First-principles data

compound	space group	functional	average volume per atom [Å^3/atom]	experiment
orthorhombic Ni₃B	Pnma	revPBE	9.6	volume = 9.48 Å³/atom (293 K, diffraction)